Computed values

Within LDA+U, Fr2MnCdBrCl5 [Cm] is found to have a net magnetic moment μ of 0.50 μB per atom.
RuMn2C6N6 [P-31m] was studied in hybrid DFT (HSE06) (remark: not the ground state), where its net magnetic moment μ equals 0.67 μB per atom.
In6Ga2Mn [P-62m] was studied in DFT (r2SCAN), where its net magnetic moment μ equals 0.43 μB per atom.
Mg3NiO4 [Pm-3m] (+3% uniaxial strain along [110]) was studied in DFT (PBEsol), where its net magnetic moment μ equals 0.00 μB per atom.
Within LAK, MoLa3O6 [R-3] (remark: not the ground state) is found to have a net magnetic moment μ of 0.30 μB per atom.
Within hybrid DFT (HSE06), TiWCN [Amm2] is found to have a net magnetic moment μ of 0.22 μB per atom.
Within PBEsol+SOC, CuNi3Fe2 [P4/mmm] is found to have a net magnetic moment μ of 1.10 μB per atom.
Within DFT (PBEsol), TaIrCoAl [R3m] (-2% biaxial strain in the (110) plane) is found to have a net magnetic moment μ of 0.00 μB per atom.
Within DFT-LDA, MoVTaS6 [P3m1] is found to have a net magnetic moment μ of 0.07 μB per atom.
Sc6AlFeO2 [Fm-3m] was studied in DFT (r2SCAN), where its net magnetic moment μ equals 0.20 μB per atom.
Within DFT (r2SCAN), GaAl2Co9 [Immm] is found to have a net magnetic moment μ of 1.23 μB per atom.
NiMnO2 [Cmmm] was studied in DFT (r2SCAN) (remark: doubtful), where its net magnetic moment μ equals 1.23 μB per atom.
Within r2SCAN+rVV10, Co2NiAl2 [R3m] is found to have a net magnetic moment μ of 0.54 μB per atom.
L10 NiFe [P4/mmm] (-3% uniaxial strain along [100]) was studied in DFT (PBEsol), where its net magnetic moment μ equals 1.54 μB per atom. In the lab, unstrained NiFe (alloy, Fm-3m) shows a saturation moment per atom of 1.64 μB (magnetic induction).
AlPrSe2 [Pm] (in the unit cell of PrGaSe2) was studied in hybrid DFT (HSE06), where its net magnetic moment μ equals 0.50 μB per atom.
B2 NiMn [Pm-3m] was studied in HISS, where its net magnetic moment μ equals 2.50 μB per atom.
corundum vanadium trioxide [R-3c] ((11-20) plane strained biaxially by +1%) was studied in hybrid DFT (HSE06) (remark: doubtful: it relaxed to a cell whose proportions differ from the given one's by over 8%), where its net magnetic moment μ equals 0.80 μB per atom.
TaMoVO6 [P42nm] was studied in DFT (PBEsol) (remark: not the ground state), where its net magnetic moment μ equals 0.44 μB per atom.
Within optB88-vdW, CoMn [Pm-3m] (biaxially strained by +3.6% in the (110) plane, cell otherwise fixed) is found to have a net magnetic moment μ of 2.05 μB per atom.
ordered FrMnBr0.5Cl2.5 [Amm2] was studied in r2SCAN+rVV10 (remark: not the ground state), where its net magnetic moment μ equals 1.00 μB per atom.
AlV3 [Pm-3n] was studied in HSE12 (remark: doubtful), where its net magnetic moment μ equals 0.51 μB per atom.
CoRh2Mo3 [P-6m2] was studied in hybrid DFT (HSE06), where its net magnetic moment μ equals 0.44 μB per atom.
WVHf2 [Fm-3m] was studied in PBEsol+SOC, where its net magnetic moment μ equals 0.68 μB per atom.
Within DFT (r2SCAN), Sn2CoI6 [C2/m] is found to have a net magnetic moment μ of 0.33 μB per atom.
Mn4TiSc [F-43m] was studied in hybrid DFT (HSE06) (remark: doubtful), where its net magnetic moment μ equals 0.61 μB per atom.
Within B1WC, InRuBa2O6 [Fm-3m] ((111) plane strained biaxially by +1.5%) (remark: not the ground state) is found to have a net magnetic moment μ of 0.30 μB per atom.
Within SOGGA11, Ni2TiSi2 [P4/mbm] (in the unit cell of MoNi2Si2) (remark: doubtful) is found to have a net magnetic moment μ of 0.00 μB per atom.
Within PBEsol+SOC, Ga2Ni4AgCo [I4/mmm] is found to have a net magnetic moment μ of 0.24 μB per atom.
Within LAK, L12 Mn3Ge [Pm-3m] (+1.2% uniaxial strain along [001]) is found to have a net magnetic moment μ of 2.94 μB per atom. Measurements on unstrained Mn3Ge (D0_22, I4/mmm) find a saturation moment per atom of 0.23 μB (298 K, composition Mn3.4Ge).
Within HISS, Ni2DyO6 [P-31m] is found to have a net magnetic moment μ of 0.67 μB per atom.
CrCdInF6 [P312] was studied in DFT (PBEsol), where its net magnetic moment μ equals 0.33 μB per atom.
Au2Pt4MnMgN2 [I4/mmm] was studied in PBEsol+SOC (remark: not the ground state), where its net magnetic moment μ equals 0.36 μB per atom.